Calculated properties

We ran QSGW on cubic BaO3Zr in #221 (+2% uniaxial strain along [001]) and found that its calculated band gap is 5.53 eV. In experiments on unstrained BaO3Zr (perovskite, Pm-3m), the band gap is 5.0 eV (powder, optical spectroscopy). We ran DFT (r2SCAN) on Mg2STe in I-42d and found that its calculated band gap is 3.12 eV. When Al4As2PSb in #111 (+2.4% uniaxial strain along [110], other dimensions held) is calculated with hybrid DFT (HSE06), the calculated band gap is 1.23 eV. We ran HISS on HfMg6O8 in #225 and found that its calculated band gap is 7.48 eV. When Co3CuAl2 in P4mm (-1.5% biaxial strain in the (001) plane) is calculated with optB88-vdW, the calculated band gap is 0.00 eV. When PtS4Se2Sn2 in #12 is calculated with rMS-RPBEl, the calculated band gap is 0.76 eV. We ran HISS on Ga3AsSb2 in P63mc and found that its calculated band gap is 0.35 eV. When LaLuAg2Cu2Zn6 in Imm2 is calculated with HSEsol, the calculated band gap is 0.00 eV. We ran hybrid DFT (HSE06) on Ge2Mo6P in #189 and found that its calculated band gap is 0.00 eV. When AsF3 in #33 (at 1.5 GPa) is calculated with rVV10, the calculated band gap is 4.88 eV. When NiSbSc2 in #38 (on the lattice of Sc2NiAs) is calculated with r2SCAN+rVV10, the calculated band gap is 0.00 eV. We ran hybrid DFT (HSE06) on BN in #216 (+0.8% biaxial strain in the (110) plane) and found that its calculated band gap is 5.83 eV. In experiments on unstrained BN (zincblende, F-43m), the band gap is 6.4 eV (300 K). We ran TASK on Ruddlesden-Popper Ba2O4Zr in #139 and found that its calculated band gap is 4.26 eV. We ran r2SCAN+SOC on Cl3FN4Th4 in #8 and found that its calculated band gap is 2.36 eV. We ran hybrid DFT (HSE06) on Eu2GeMg2Si in #26 and found that its calculated band gap is 0.00 eV. When β-Ga2O3 in #12 is calculated with DFT (PBEsol), the calculated band gap is 2.21 eV. As measured, it has a band gap of 4.9 eV (bulk). When Al2CuSc3 in #123 is calculated with HISS, the calculated band gap is 0.00 eV. We ran DD-r2SCANH on gurimite (Ba3O8V2) (-1.5% biaxial strain in the (0001) plane) and found that its calculated band gap is 6.66 eV. Experiment gives unstrained Ba3O8V2 (R-3m) a band gap of 3.57 eV (powder, UV-vis diffuse reflectance). We ran hybrid DFT (HSE06) on Cl6KMgRh in #149 and found that its calculated band gap is 3.58 eV. We ran hybrid DFT (HSE06) on O4ScTa in #14 and found that its calculated band gap is 4.21 eV. We ran DFT (PBEsol) on AlCuIrTa in #47 and found that its calculated band gap is 0.00 eV. We ran WC on Cu2YGaS4 in I-4 (on the lattice of Cu2InGaS4) and found that its calculated band gap is 1.55 eV. We ran DFT (LDA) on CsTlY2Se4 in P-6m2 and found that its calculated band gap is 1.47 eV. We ran MN12-SX on CdPb3S3Te in #47 and found that its calculated band gap is 0.61 eV.